Computed values

## RbPdF6 (rubidium palladium fluoride) (R-3)
r²SCAN results
ΔH_f: -1.79 eV per atom

## Li2VCl4 (lithium vanadium chloride) (Imma)
r2SCAN+U fit to orders results
magnon band width W_mag (fit to spin configurations): 8 meV
Weiss temperature θ from a fit to spin-configuration energies: -48 K
magnon speed from a fit to the energies of magnetic configurations: 4.4 km/s
mean-field Néel temperature T_N from energy mapping: 46 K

## 1T-platinum(IV) selenide
r2SCAN+D4 results
mean atomic volume: 21.6 Å³/atom
expt.: volume 20.18 Å³/atom (diffraction)

## NaLi2BeAlS4 (P2_1), nonmagnetic calculation
r2SCANh results
mean atomic volume: 19.3 Å³/atom